First-principles data

| compound | symmetry | theory | V/N [A^3/atom] | measured |
|---|---|---|---|---|
| ScZr2Ru | Immm | r2SCAN meta-GGA | 20.4 | - |
| Ni3GeS | Pmc21, No. 26 | r2SCAN meta-GGA | 13.5 | - |
| Y4Cu3Bi8 | P-4m2, No. 115 | r2SCAN+rVV10 | 25.6 | - |
| V2Pd9In | P4/mmm | r2SCAN meta-GGA | 15.0 | - |
| CaNb3S6 | P6322 | r2SCAN meta-GGA | 21.0 | - |
| Ca12Cu6Ga | Im-3, No. 204 | r2SCAN meta-GGA | 28.0 | - |
| Ba3Fe3N5 | P-1, No. 2 | r2SCAN meta-GGA | 16.9 | - |
| C5H4O2N4 | P-1, No. 2 | r2SCAN+rVV10 | 9.1 | volume = 9.55 Å³/atom (100 K, diffraction) |
| RaCmCl5 | C2/c, No. 15 | r2SCAN+rVV10 | 26.9 | - |
| Rh2Ge | Fm-3m, No. 225 | r2SCAN meta-GGA | 15.4 | Rh2Ge (Pnma): volume = 13.73 Å³/atom (diffraction) |
| NH3BH3 | Cmc21, No. 36 | r2SCAN+rVV10 | 7.4 | NH3BH3 (Pmn21): volume = 8.22 Å³/atom (200 K, diffraction) |
| BaZrSe3 | Pnma, No. 62 | r2SCAN+rVV10 | 27.3 | - |
| Tl4TmY3S8 | R-3m, No. 166 | r2SCAN+rVV10 | 25.5 | - |
| CoNb4C2S4 | P2/m | r2SCAN meta-GGA | 14.7 | - |
| Mg2NiCu | P4/mmm, No. 123 | r2SCAN meta-GGA | 14.5 | - |
| Zr8Pd3Zn | P4/mmm, No. 123 | r2SCAN meta-GGA | 20.1 | - |
| C13H13ClCuN2O2 | P-1, No. 2 | r2SCAN+rVV10 | 9.5 | - |
| Na2ZnAlF7 | Imma | r2SCAN meta-GGA | 11.9 | volume = 11.93 Å³/atom (diffraction) |
| PbNiIO6 | P312 | r2SCAN meta-GGA | 13.6 | - |
| CaIr2In3 | Cmcm, No. 63 | r2SCAN meta-GGA | 21.1 | - |
| Y3Mn2Sn7 | Cmmm, No. 65 | r2SCAN meta-GGA | 24.8 | - |
| Li4Pa3NpSe8 | R-3m, No. 166 | r2SCAN meta-GGA | 23.7 | - |
| Ca8Bi5Sb | I-4, No. 82 | r2SCAN+rVV10 | 31.3 | - |
| Rb4PmAc3O8 | R-3m, No. 166 | r2SCAN meta-GGA | 20.7 | - |
| AuSn2Te | R3m, No. 160 | r2SCAN+rVV10 | 26.3 | - |
| Sr2Pt6SiSb | C2/m | r2SCAN meta-GGA | 21.6 | - |
| Ag3RhF6 | Fmmm, No. 69 | r2SCAN meta-GGA | 15.1 | - |
| Ta4Nb3Rh | P4/mmm | r2SCAN meta-GGA | 17.4 | - |
| Sn4SeBr6 | Cm, No. 8 | r2SCAN+rVV10 | 30.6 | - |
| Cu2Zn6Al | C2/m, No. 12 | r2SCAN meta-GGA | 13.9 | - |
| Ta11Ru | Immm, No. 71 | r2SCAN meta-GGA | 17.6 | - |
| ordered K0.5Na1.5PaS3 | C2/m, No. 12 | r2SCAN meta-GGA | 25.0 | - |